Simulation summary

monoclinic Gd<sub>2</sub>O<sub>3</sub> was studied in r²SCAN, where its linear thermal expansion coefficient α<sub>a</sub> at 300 K equals 7.0 ppm/°C, its axial thermal expansivity (1/b)(db/dT) at 300 K equals 10.7 ppm/°C and its coefficient of thermal expansion (CTE) in the c direction at 300 K equals 7.8 ppm/°C. When it is measured, the linear thermal expansion coefficient is 10.5 10⁻⁶/K (monoclinic, mean) and the linear thermal expansion coefficient is 13.9 10⁻⁶/K (along c, 293 to 1173 K, high-temperature X-ray diffraction).